Calculated properties

Calculations on AlInN2 (space group R3m) ((10-10)-plane biaxial strain: +3%) with evGW0@r2SCAN yield a computed lowest direct bandgap of 1.552 eV. Experimentally, Al0.5In0.5N (alloy, wurtzite, P63mc) has an optical gap of 2.56 eV (film, sputtered on sapphire, degenerate n-type 10^20-10^21 cm-3, Burstein-Moss shifted).
Calculations on CoGe2 (space group Pnnm) (on the lattice of IrGe2) with HSE12s yield a lowest zone-centre optic mode frequency (negative when imaginary) of 15.92 cm⁻¹.
With DFT (PBEsol), we obtain for SnRuCoMn (space group Pmmm) a density of states within about 0.4 eV of the Fermi energy of 0.619 states/eV per atom, an electron spin polarization in an energy window around E_F of 49.72 %, a highest zone-center phonon frequency of the computed cell of 291.3 cm⁻¹, a maximum atom-resolved spin moment of 3.295 μ_B and a formation energy referenced to the P4/mmm phases of MnCo2Sn and MnRu2Sn of 40.59 meV per atom.
Calculations on GaCaBa (space group I4mm) with r2SCAN+SOC yield a computed E_g of 0.00 eV.
With r2SCAN+rVV10, we obtain for KRb3Fr2H6 (space group Cm) (remark: doubtful) an electron band mass of 0.44 mₑ.
With optB88-vdW, we obtain for NbTaCa4N6 (space group C2) a volume of 13.0 A^3/atom.
With WC, we obtain for CuLi4Si (space group P4/mmm) a density of states within about 0.2 eV of the Fermi energy of 0.324 states/eV per atom.
Calculations on Bi2MgTe4 (space group R-3m) (shear strain of +1.2% between the [0001] and [1-100] directions) with r2SCAN+D3(BJ) yield an E_strain of 0.298 meV per atom and a shear stress τ of 0.247 GPa.
Calculations on BiAlO3 (space group C2/m) ((001)-plane biaxial strain: +1%) with r2SCAN meta-GGA (remark: without LO-TO splitting) yield an ω_max(Γ) of 655 cm⁻¹.
With DFT (PBEsol), we obtain for Ni2Si (space group P4/nmm) a volume of 11.2 A^3/atom. In experiments on Ni2Si (P63/mmc), the volume is 10.51 Å³/atom (diffraction).
With HSE06 hybrid DFT, we obtain for CuLiAuPSe4 (space group I-4) an a-axis length of 5.757 angstrom, a unit-cell edge length c of 10.81 angstrom, a crystallographic density D_x of 5.696 g/cm3, a mean distance to the closest neighbouring atom of 2.343 angstrom, a shortest Cu–neighbor distance in the first coordination shell of 2.424 angstrom and a longest Cu bond length in the first coordination shell of 2.424 angstrom.
With WC, we obtain for Ga3AlCa (space group I-4m2) a heat of formation of -0.39 eV per atom.
Calculations on C3BrN (space group P2_1/m) with vdW-DF3-opt1 (remark: doubtful: it relaxed to a cell whose proportions differ from the given one's by over 8%) yield a volume of 17.6 A^3/atom.
With HSE06+BSE, we obtain for VNa2KO4 (space group I-42m) a ground-state direct-exciton binding energy of 2.835 eV, an excitation energy of the lowest-lying bright excitonic state of 3.161 eV and a BSE refractive index at 589 nm of 1.804.
Calculations on TaLiNa2S4 (space group P-42m) (uniaxial strain ∥ [100]: -1%) with DFT-LDA yield a computed E_g of 3.03 eV.
Calculations on Bi2GeO5 (space group Cmc2_1) (ε_biax = +1.5% in the (100) plane, all other strains zero) with r2SCAN meta-GGA yield a lowest zone-centre optic mode frequency (negative when imaginary) of 56.26 cm⁻¹, a direction-averaged optical dielectric constant of 4.752 and a long-wavelength refractive index n_∞ averaged over polarisation directions of 2.180.